Computed values

[LDA] BiTe in Fm-3m, +1% biaxial strain in the (110) plane (remark: without LO-TO splitting): top optical phonon = 108 cm⁻¹ [measured: BiTe (P-3m1): highest zone-centre phonon 128 cm⁻¹ (film, Raman at room temperature)]
[PBEsol] Si-II (remark: without LO-TO splitting): top optical phonon = 342 cm⁻¹ [measured: Si (Fd-3m): highest zone-centre phonon 520 cm⁻¹ (Raman scattering)]
[LDA] cubic InN (remark: without LO-TO splitting): top optical phonon = 468 cm⁻¹ [measured: InN (F-43m): highest zone-centre phonon 457 cm⁻¹ (film, Raman scattering)]
[WC] CaIn2C2 in P2/m (remark: without LO-TO splitting): top optical phonon = 698 cm⁻¹
[PET-OMat-S (machine-learned potential)] NbWSi in P-62m (remark: without LO-TO splitting): top optical phonon = 463 cm⁻¹
[SevenNet-0+D3(BJ) (machine-learned potential)] WSeTe in #164, (0001) in-plane biaxial strain of +2% (remark: without LO-TO splitting): top optical phonon = 235 cm⁻¹
[PBE] ordered Al0.5Ga0.5 in #123, 6 GPa (remark: without LO-TO splitting): top optical phonon = 274 cm⁻¹
[PET-MAD-S 1.6 (machine-learned potential)] Li4InGe in P-6m2 (remark: without LO-TO splitting): top optical phonon = 391 cm⁻¹
[r2SCAN] YSc2InN4 in #119, (001) in-plane biaxial strain of +0.75% (remark: without LO-TO splitting): top optical phonon = 534 cm⁻¹
[PBE] CuAu-type In0.5Ga0.5As (remark: without LO-TO splitting): top optical phonon = 224 cm⁻¹
[PBEsol] WAg in #221 (remark: without LO-TO splitting): top optical phonon = 159 cm⁻¹
[PET-MAD-S 1.6 (machine-learned potential)] W3MoO12 in P4/mmm (remark: without LO-TO splitting): top optical phonon = 964 cm⁻¹